First-principles data

Formula; Space group; System; Functional; Magnetization M [μB/atom]; experimental value
TlMnLaMoO6; F-43m; -; AM05; 0.36; -
hexagonal V3Pd6Ni6Al; No. 187; -; PBE; 0.04; -
rhombohedral CoAg; No. 166; at 12 GPa; PBEsol; 0.87; -
VTe2; -; freestanding sheet, on the lattice of MoTe2; PBEsol; 0.30; -
tetragonal SrCaFe2O6; No. 123; -1.5% biaxial strain in the (100) plane; PBE; 0.66; -
tetragonal VNO5; No. 85; -; r2SCAN; 0.00; -
rhombohedral Li4MnCo3O8; No. 166; -2% biaxial strain in the (0001) plane; HSE06; 0.12; -
tetragonal Ni5Au3; No. 139; -; PBE; 0.28; -
rhombohedral CrCl3; No. 148; -0.75% uniaxial strain along [11-20]; r2SCAN+rVV10; 0.75; unstrained CrCl3 (R-3): saturation moment per atom = 0.72 μB (in a saturating field, magnetometry)
monoclinic Pb2NiVO6; No. 12; -; r2SCAN; 0.00; -
orthorhombic Mg3FeB8; No. 65; +1.5% biaxial strain in the (001) plane; r2SCAN; 0.25; -
orthorhombic WMnCo2P2; No. 31; +3% biaxial strain in the (100) plane, other dimensions held; PBEsol; 0.60; -
cubic perovskite CaFeO3; -; -; WC+SOC; 0.67; -
CrTiCN; Cm; +3.6% biaxial strain in the (001) plane; LDA; 0.00; -
CoNiGeSi; Pmm2; +2.4% biaxial strain in the (010) plane, other dimensions held; AM05; 0.08; -
rhombohedral Mn2Ni4PbGa; No. 166; -; LDA; 0.98; -
Mn3Al2Ge4O14; P321; -; r2SCAN; 0.22; -
monoclinic Co2CrVO6; No. 5; -; r2SCAN; 0.00; -
monoclinic Li6PdV2F18; No. 5; -; r2SCAN; 0.07; -
orthorhombic FeNiB; No. 46; +3.6% biaxial strain in the (001) plane; TPSS; 0.83; -
rhombohedral EuCo12B6; No. 166; -; PBE+U; 0.03; -
tetragonal Fe6PtGe; No. 123; -2.4% uniaxial strain along [001]; r2SCAN; 2.05; -
D03 Fe3Ga; Fm-3m; -; PBE; 1.59; -
tetragonal Sr2Co2O5; No. 123; spins ferromagnetic; LDA+U; 0.66; -